Crystal, Symmetry, Case, Functional, Remark, EA [eV], experiment
chlorargyrite (silver chloride), -, "(001) slab, film thickness 16.3 Å", r2SCAN meta-GGA, -, 4.17, AgCl (Fm-3m): electron affinity = 3 eV
GaAl4P4As(11-20), "R3m, #160", film thickness 5.8 Å, r2SCAN meta-GGA, -, 5.02, -
zinc-blende GaAs, F-43m, "(110) surface, 6.0 Å film", WC, -, 4.80, "electron affinity = 4 eV ((110) face, disordered oxygen-covered surface, in UHV)"
BaNCSCl(010), "P2_1/m, #11", film thickness 4.6 Å, PBE0@PBE, -, 1.49, -
4H-silicon carbide(10-10), "P6_3mc, #186", 10.7 Å thick hydrogen-passivated film, PBE0@PBE, -, 1.73, -
R8 germanium(10-10), -, 6.5 Å thick hydrogen-passivated film, r2SCAN meta-GGA, -, 3.94, -
CsCNS(100), "Pnma, #62", film thickness 4.0 Å, rev-vdW-DF2, -, 1.76, -
hexagonal sodium bismuthide(0001), "P6_3/mmc, #194", film thickness 9.6 Å, WC, -, 2.64, -
hafnium titanate(001), "P-42_1m, #113", film thickness 12.3 Å, DFT (PBE), -, 2.66, -
wurtzite zinc oxide(10-10), -, film thickness 8.4 Å, PBE+D4, -, 4.76, electron affinity = 4.6 eV ((10-10) face)
wurtzite mercury selenide(11-20), -, film thickness 10.9 Å, r2SCAN meta-GGA, -, 4.79, -
SnSiC2(11-20), "R3m, #160", film thickness 8.4 Å, DFT (PBE), -, 4.66, -
indium monotelluride, "R3m, #160", "isolated sheet, 1 monolayer", DFT-LDA, -, 3.89, -
GeSc2Se2Te2, Imm2, "(010) surface, 8.7 Å film", PW91, -, 4.22, -
3R-tungsten disulfide, -, "isolated sheet, 2-layer", DFT-LDA, doubtful, 4.13, -
SnPS3, "R-3, #148", "isolated sheet, 2-layer", DFT-LDA, -, 4.22, -